First-principles data

As measured, undoped AgAlS2 (I-42d) has a band gap of 3.13 eV (single crystal, room-temperature gap). Within HSE, Ni substituting for Al in chalcopyrite AgAlS2 in I-42d (1 in 10) is found to have a calculated width of the largest electronic gap close to E$_F$ of 1.516 eV, a calculated ε(lowest unoccupied) − ε(highest occupied) of 1.306 eV, a total magnetization of the cell of 3 μ_B and a maximum local spin moment of 1.683 μ_B.
TlCr$_5$Se$_8$ in C2/m was studied in CAM-B3LYP, where its calculated width of the largest electronic gap close to E$_F$ equals 3.175 eV, its calculated ε(lowest unoccupied) − ε(highest occupied) equals 3.175 eV and its maximum local spin moment equals 3.121 μ_B.